Formula, Symmetry, Case, Method, Remark, Result, observed
Zr2TiGeO8, Cm, +2% biaxial strain in the (100) plane, DFT (r2SCAN), -, E_strained − E_unstrained 6.213 meV atom⁻¹; mean in-plane normal stress in the tension-positive convention 3.934 GPa, -
rhombohedral ordered Zn₀.₅Hg₀.₅S₀.₅Se₀.₅, "R3m, No. 160", -, DFT-LDA, -, average volume per atom 23.2 Å3/atom, -
tetragonal NbLi₂Se₂, "P4̄m2, No. 115", in the unit cell of Li₂CrSe₂, DFT-LDA, -, calculated E_gap 0.00 eV, -
orthorhombic Ce₄Se₃O₄, "Amm2, No. 38", in the unit cell of La₄Se₃O₄, DFT (PBEsol), -, maximum site-projected spin moment 0.908 μB, -
cubic TaN, -, -, DFT (PBE), -, average volume per atom 10.8 Å3/atom, TaN (P6/mmm): volume 11.31 Å³/atom (diffraction)
tetragonal SnZrBa₂S₆, "P4/mmm, No. 123", -, DFT (PBEsol), -, volumetric mass density 4.524 g/cm3; average nearest-neighbour interatomic distance 2.694 Å; unit-cell parameter a 4.997 Å; lattice parameter c 9.953 Å; mean S-site bond distance (CN = 2) 2.495 Å, -
hcp Ag, -, -, PET-MAD-S 1.6 (machine-learned potential), -, wavenumber of the lowest-lying optical phonon at the Brillouin zone centre (negative if imaginary) 66.91 1/cm, -
monoclinic Ga₂InLuO₆, "Cm, No. 8", -, SevenNet-l3i5 (machine-learned potential), -, "polycrystalline shear modulus in the Voigt-Reuss-Hill approximation 55.94 GPa; VRH Young's modulus 144.3 GPa; Voigt-Reuss-Hill Poisson ratio ν_VRH 0.290; polycrystalline longitudinal sound velocity 5.198 km/s; speed of sound (shear waves, polycrystal) 2.826 km/s; Debye temperature from elastic wave velocities 405.0 K", -
trigonal ZnMg₂O₃, "P3̄m1, No. 164", +1.6% strain applied along the [0001] axis, DFT (r2SCAN), -, mh* (harmonic average over directions) 1.100 m_e; E_strained − E_unstrained 2.365 meV atom⁻¹; uniaxial stress σ (positive in tension) 5.061 GPa, -
monoclinic Nb₂TaNa₃O₉, "Cm, No. 8", -, DFT (PBEsol), -, average volume per atom 12.3 Å3/atom, -
monoclinic Al₂GaYN₄, "Pm, No. 6", in the unit cell of InGaAl₂N₄, DFT-LDA, -, mh* (harmonic average over directions) 2.472 m_e, -
rhombohedral Ag₅NI₂, "R3̄m, No. 166", -, DFT (PBEsol), -, average volume per atom 21.5 Å3/atom, -
TaCu, Pm-3m, started as CsCl type, ADP (force field), -, relative energy E_rel vs. the CuPt-type polymorph -147.4 meV atom⁻¹, -
CoPtB2, Amm2, -, SevenNet-l3i5 (machine-learned potential), -, ΔHf -0.04 eV atom⁻¹, -
TiWO5, I4mm, -, DFT (PBEsol), doubtful, average electron effective mass 0.37 m_e, -
BaMn2Sb2O8, R-3, -, PBE+U, -, average volume per atom 15.6 Å3/atom, -
cubic Tl₂SiF₆, "Fm3̄m, No. 225", -2% equibiaxial strain in (111), DFT (PBEsol), -, E_strained − E_unstrained 1.321 meV atom⁻¹; mean in-plane normal stress in the tension-positive convention -0.594 GPa, -
CuSn4, Ccce, +2% biaxial strain in the (001) plane, DFT-LDA, -, E_strained − E_unstrained 7.048 meV atom⁻¹; mean in-plane normal stress in the tension-positive convention 2.182 GPa, -
MoSe2, -, sheet, AM05, -, IP 5.42 eV, -
trigonal ordered MoS₀.₅Se₀.₇₅Te₀.₇₅, "P3m1, No. 156", -, rVV10, without LO-TO splitting, highest phonon wavenumber at q = 0 (without LO–TO splitting) 391 1/cm, -
monoclinic CuMgO₂, "P2₁/m, No. 11", -, MACE-MPA-0 (machine-learned potential), -, ΔHf -1.70 eV atom⁻¹, -
trigonal MnGa₅La₃O₁₄, "P321, No. 150", -, DFT (r2SCAN), -, maximum site-projected spin moment 2.910 μB, -
Zr3Si3N8, P-6, -, PET-OMat-S (machine-learned potential), without LO-TO splitting, highest phonon wavenumber at q = 0 (without LO–TO splitting) 923 1/cm, -
Ga₂AlLi₃S₆, -, ultrathin sheet, DFT (PBEsol), -, E_vac − E_CBM 4.27 eV, -